DFT results

La2NaS6Ta (space group P21/c) was studied in PBEsol, where its highest Gamma-point phonon wavenumber of the calculated cell equals 380.8 cm⁻¹. Y3Au2In (space group P4/mmm) (-2% biaxial strain in the (100) plane) was studied in HSE06 (remark: without LO-TO splitting), where its ω_max(Γ) equals 174 cm⁻¹. Al2AsSb (space group P3m1) was studied in AM05, where its electron band mass equals 0.10 m_0. Within r2SCAN, BC4CuN4 (space group P-43m) (remark: without LO-TO splitting) is found to have an ω_max(Γ) of 2314 cm⁻¹. CdIn2Te4 (space group I4/m) was studied in LDA (remark: without LO-TO splitting), where its ω_max(Γ) equals 192 cm⁻¹. Experiment gives CdIn2Te4 (I-42m) a highest zone-centre phonon of 169 cm⁻¹ (infrared reflectivity). Within r2SCAN+D3(BJ), PdRb2Se2 (space group Immm) is found to have a one-third of the trace of the high-frequency dielectric tensor of 5.668 and a n_∞ (orientational average) of 2.381. Au4ScY (space group C2/m) was studied in r2SCAN, where its D(E) averaged from about 0.2 eV below to about 0.2 eV above E_F equals 0.347 states/eV per atom, its modulus of rigidity (Hill average) equals 46.40 GPa, its VRH Young's modulus equals 123.0 GPa, its VRH Poisson's ratio equals 0.325, its longitudinal sound velocity v_l (polycrystalline) equals 3.712 km s⁻¹ and its isotropic aggregate V_S equals 1.889 km s⁻¹. Cu2Ga2O3S (space group Cm) was studied in r2SCAN (remark: without LO-TO splitting), where its ω_max(Γ) equals 642 cm⁻¹. PdSe2Cl6 (space group P-1) (at 4 GPa) was studied in r2SCAN+D3(BJ)-ATM, where its average volume per atom equals 22.7 Å³/atom. In experiments on PdSe2Cl6 (C2/c) at ambient pressure, the volume is 26.91 Å³/atom (diffraction). Within MEAM (force field), Nb (space group Im-3m) (-0.75% uniaxial strain along [001]) is found to have an average volume per atom of 18.0 Å³/atom. As measured, unstrained Nb (Im-3m) has a volume of 18.07 Å³/atom (diffraction). Within PBEsol+D3, HgMgSe5Zn3 (space group R3m) (remark: doubtful: it includes the strain energy of another functional's geometry) is found to have a formation energy from the elements of -0.60 eV per atom. BaZnBO3F (space group P-6) (+3% biaxial strain in the (11-20) plane) was studied in r2SCAN+D3(BJ)-ATM, where its E_strained − E_unstrained equals 10.15 meV/atom and its ⟨σ_∥⟩ (tension positive) equals 3.841 GPa.